Heusler Co2MnGe (at 8 GPa) was studied in r²SCAN, where its total magnetic moment per atom equals 1.25 μ_B/atom. In experiments on Co2MnGe (Fm-3m) at ambient pressure, the saturation moment per atom is 1.245 μB (5 K, SQUID magnetometry). Within TPSS, MnPtPdNi [Pmmm] is found to have a total magnetic moment per atom of 1.20 μ_B/atom.